DFT results

[LDA (VWN)] Au3Ni4 (C2/m), ferromagnetic configuration: magnetic moment = 0.23 μB/atom
[LDA] BaIn6Si2 (P4/mmm): mean density of states in a window of roughly ±0.2 eV centred on E_F = 0.455 states/eV per atom
[r2SCAN+rVV10] CuSnAs (R-3m): theoretical band gap = 0.00 eV
[HSE06] HfFe4Pd (F-43m): cell volume per atom = 14.3 Å3/atom
[r2SCAN] Ca2GeSe4 (P2_1/m): cell volume per atom = 26.3 Å3/atom
[HSEsol] La2NiVO6 (R-3) (remark: not the ground state): theoretical band gap = 2.62 eV
[LDA] InTe (Fm-3m), uniaxially strained by -1% along [110]: cell volume per atom = 28.0 Å3/atom [experiment: unstrained InTe (Fm-3m): volume 29.22 Å³/atom (diffraction)]
[r2SCAN] tetragonal TiIr, uniaxially strained by -1.6% along [001] (remark: doubtful): strain energy E_s = 2.902 meV/atom